Ruddlesden–Popper Cs2CdCl4 (I4/mmm): calculated and measured properties

### Lattice constant a
| source | value | notes |
|---|---|---|
| PBE | 5.368 Å | calculated |
| HSE06 | 5.334 Å | calculated |
| lab | 5.26 Å | diffraction |

### Formation energy
| source | value | notes |
|---|---|---|
| PBE+D3(BJ) | -1.969 eV/atom | calculated |
| SevenNet-l3i5 (machine-learned potential) | -1.681 eV/atom | calculated |
| PBE | -1.686 eV/atom | calculated |
| lab | -1326 kJ/mol, or -1.963 eV/atom | formation enthalpy, powder, 298.1 K, solution calorimetry |

### Lattice constant c
| source | value | notes |
|---|---|---|
| PBE | 17.08 Å | calculated |
| HSE06 | 17.02 Å | calculated |
| lab | 16.88 Å | diffraction |

### Volume
| source | value | notes |
|---|---|---|
| BEEF-vdW | 36.28 Å³/atom | calculated |
| SevenNet-l3i5 (machine-learned potential) | 35.47 Å³/atom | calculated |
| PBEsol | 32.81 Å³/atom | calculated |
| optB88-vdW | 33.49 Å³/atom | calculated |
| HSE06 | 34.58 Å³/atom | calculated |
| PBE+D3(BJ) | 33.64 Å³/atom | calculated |
| PET-OMAD-S (machine-learned potential) | 32.74 Å³/atom | calculated |
| LDA | 30.64 Å³/atom | calculated |
| PBE | 35.36 Å³/atom | calculated |
| PET-OMat-S (machine-learned potential) | 35.46 Å³/atom | calculated |
| r2SCAN | 33.95 Å³/atom | calculated |
| lab | 33.36 Å³/atom | diffraction |